First-principles data

formula & system & expt. & theory & net magnetic moment μ [μB/atom] \\
\hline
CrPSe4 & 2D sheet, +1.5% biaxial strain in its plane & - & DFT-PBEsol & 0.5 \\
1T-chromium ditelluride & - & saturation moment per atom 0.5667 μB & rVV10 & 0.8 \\